Computed values

Calculations on RuNiGeSi [#4] with SevenNet-0 (machine-learned potential) yield an average volume per atom of 13 Å3/atom. With PET-OMat-S (machine-learned potential), we obtain for the point defect Ge_P (site 1 of 2) in cubic Mg3P2 (1 out of 16) a substitutional energy of 2.2 eV. Calculations on the point defect Ga_Sn in SnSiGe2 [#115] (12.5% Ga doping) with r2SCAN meta-GGA yield a calculated max. energy gap near EF of 0.299 eV and a calculated HOMO-LUMO gap of 0.000 eV. Calculations on WMo(010) [#65] (8.9 Å thick film) with DFT (PBEsol) yield a surface energy of 3.3 J/m². With DFT (PBEsol), we obtain for Cu6Te2SSe3 [#156] a DOS near EF (about ±0.4 eV) of 0.334 states/eV per atom. Calculations on the point defect Ga_Sn in TiSnSe4 [#156] (1 out of 4) with rVV10 yield a substitutional energy of 0.1 eV. With DFT (PBEsol), we obtain for Al2PAs(11-20) [#156] (9.8 Å thick film) a calculated lowest direct bandgap of 1.709 eV. With SCAN, we obtain for the point defect Al_Hf in HfS2 [#122] (10% Al doping) a net spin magnetic moment per cell of 1 μB and a largest local magnetic moment (spin contribution) of 0.120 μB. Calculations on WMoGe2Si2 [#99] with DFT (PBE) yield a DOS near EF (about ±0.4 eV) of 0.199 states/eV per atom. Calculations on the neutral point defect H_i in InGaSe2 [#164] (32-atom supercell, elemental reference states) with DFT-LDA (remark: doubtful: it includes the strain energy of another functional's geometry) yield an E_f of 1.0 eV. Measurements on Ga4As3P (alloy, F-43m) find a band gap of 1.72 eV (film, photoluminescence). With HSE06@PBE, we obtain for Ga4As3P [#215] a calculated max. energy gap near EF of 1.580 eV and a calculated HOMO-LUMO gap of 1.580 eV. With DFT (PBE), we obtain for C14 HfAl2(10-10) (4.5 Å thick film) a DOS near EF (about ±0.2 eV) of 0.780 states/eV per atom.